At the HSE level, chalcopyrite Ga<sub>2</sub>PAs shows a computed band gap of 2.13 eV. Experiment gives Ga2PAs (alloy, F-43m) a band gap of 2.0 eV (300 K). At the PET-OMAD-S (machine-learned potential) level, Nb<sub>2</sub>SiAs (P6<sub>3</sub>/mmc, No. 194) shows a bulk modulus of 149 GPa. According to r²SCAN, beta-nickel monoaluminide has a density of states within about 0.2 eV of the Fermi level of 0.400 states/eV per atom and a mean Fermi velocity of 7.553 10⁵ m/s. At the GLLB-SC level, rock salt cadmium sulphide (Fm-3m, No. 225) shows a computed band gap of 0.92 eV. Experiment gives CdS (wurtzite, P63mc) a band gap of 2.42 eV (at Γ).